tetragonal hafnium dioxide(100) surface, 9.0 Å film
functional: HSE06@PBE
calculated direct band gap: 4.931 eV
experiment: bulk HfO2 (monoclinic, P21/c): smallest direct gap 5.61 eV (powder, 300 K, diffuse reflectance)

ordered GaTe0.125Se0.875 (P3m1), neutral Se vacancy (V(Se)) (site 1 of 7), 48-atom cell
functional: PBE+D3(BJ)
mean outward NN displacement Δr around the defect: -0.337 Å
maximum change in position of a host atom: 0.339 Å

ordered Sn0.5Ge0.5Se2 (P2/m), under +1.5% of biaxial strain in the (100) plane ({0001} on the underlying hexagonal axes)
functional: LDA
electronic density of states near the Fermi level (within about 0.4 eV): 0.309 states/eV per atom

CoNiGeSi (P21/m)
functional: PET-OMat-S (machine-learned potential)
minimum optical phonon frequency ω_min at the Γ point (imaginary modes negative): 118.0 cm-1

Ti-Ta compound TiTa2 (P-3m1), (0001) surface, 14.1 Å film
functional: GGA-PBEsol
γ_surf: 2.96 J m⁻²

Al3Ge (aluminum germanide) (P6_3/mmc)
functional: PBE+D3(BJ)
volume per atom: 16.5 Å³/atom

Mg2CdZn2CuO6 (Cm)
functional: MACE-MPA-0 (machine-learned potential)
incompressibility: 114 GPa

InCu7O4 (C2/m), N substituting for O (4-fold site), 1 in 12
functional: GGA-PBEsol
calculated gap between the highest occupied and lowest unoccupied levels: 0.000 eV

MgCdZn2S4 (magnesium cadmium zinc sulfide) (P3m1), (11-20) surface, 9.8 Å film
functional: GGA-PBEsol
⟨dNN⟩: 2.329 Å
separation of the film's two opposite outermost atomic planes: 8.447 Å
minimum nearest-neighbour distance: 2.239 Å

TaNbN2 (P-6m2)
functional: GGA-PBEsol
lattice parameter a: 2.951 Å
length of lattice vector c: 5.537 Å
crystallographic density Dx: 12.01 g/cm3
⟨dNN⟩: 2.193 Å
minimum nearest-neighbour distance: 2.190 Å

Cd3SSe2(100) surface (I-4m2), 8.6 Å film
functional: r²SCAN+D3(BJ)
electron affinity: 4.21 eV

SnGeS3 (P21/c), sheet, 1 layer
functional: rev-vdW-DF2
cleavage energy Ecl: 0.35 J m⁻²

InGaAl5PAs6 (Cm)
functional: optB88-vdW
volume per atom: 23.9 Å³/atom

ε-Ag3Sn(100) surface (Pmmn), 7.2 Å film
functional: PET-MAD-S 1.6 (machine-learned potential)
γ_surf: 0.72 J m⁻²

Ag2S (silver(I) sulfide) (Cmcm), (100) surface, 9.3 Å film
functional: GGA-PBEsol
valence band maximum below the vacuum level: 5.61 eV

Y4P2S3 (P-6m2), I at the S position (I(S)), 1 in 9
functional: LDA
calculated gap between the highest occupied and lowest unoccupied levels: 0.000 eV

zinc-blende AlAs (F-43m), (110) surface, 6.0 Å film
functional: r²SCAN
γ_surf: 0.92 J m⁻²

La-Sc compound La3Sc (Imm2), (100) surface, 5.4 Å film
functional: r²SCAN+D3(BJ)-ATM
workfunction: 2.81 eV

4H-gallium(II) selenide, isolated sheet, 4 layers
functional: HSE06@PBE
valence band maximum below the vacuum level: 5.62 eV
experiment: GaSe (phase not stated): ionisation energy 5.4 eV

chalcopyrite CuGaSe2 (I-42d), (110) surface, 10.1 Å film
functional: GGA-PBE
γ_surf: 0.32 J m⁻²

TiAl2 (Cmmm), (010) surface, 18.1 Å film
functional: GGA-PBE
workfunction: 4.26 eV

spinel FeSc2S4
functional: GGA-PBE
calculated energy gap: 0.00 eV

W (wolfram) (Im-3m), (110) surface, 13.4 Å film
functional: GGA-PBEsol
⟨dNN⟩: 2.686 Å
separation of the film's two opposite outermost atomic planes: 11.00 Å
minimum nearest-neighbour distance: 2.664 Å

Sn2GeSeTe2(11-20) surface (P3m1), 6.4 Å film
functional: GGA-PBEsol
electron affinity: 4.22 eV

rhombohedral bismuth triselenide (R-3m), isolated sheet, 2 layers
functional: MACE-MPA-0+D3(BJ) (machine-learned potential)
cleavage energy Ecl: 0.37 J m⁻²

NaCrSe2 (R-3m)
functional: GGA-PBE
maximum atom-resolved spin moment: 3.011 μB
experiment: ordered moment 2.3 μB (for Cr, neutron diffraction)

Bi4Se3SCl4 (Pm)
functional: PBE+D3(BJ)
mean interatomic distance between sulfur and its 3 nearest neighbouring atoms: 2.700 Å
mean interatomic distance between selenium and its 3 nearest neighbouring atoms: 2.808 Å

NiSi2 (Fm-3m)
functional: GGA-PBE
electronic density of states near the Fermi level (within about 0.4 eV): 0.285 states/eV per atom

ordered SnS0.5Se0.5(100) surface (Pmn2_1), 4.1 Å film
functional: LDA
remark: doubtful: it includes the strain energy of another functional's geometry
γ_surf: 0.39 J m⁻²

ordered Ga0.5Al0.5(100) surface (Aem2), 18.3 Å film
functional: r²SCAN+D3(BJ)
workfunction: 4.29 eV

MgZnSe2 (P3m1), (11-20) surface, 8.3 Å film
functional: GGA-PBE
⟨dNN⟩: 2.470 Å
separation of the film's two opposite outermost atomic planes: 6.774 Å
minimum nearest-neighbour distance: 2.404 Å

PbPd2As2 (lead palladium arsenide) (P4/nmm), (100) surface, 8.8 Å film
functional: GGA-PBE
⟨dNN⟩: 2.628 Å
separation of the film's two opposite outermost atomic planes: 6.943 Å
minimum nearest-neighbour distance: 2.510 Å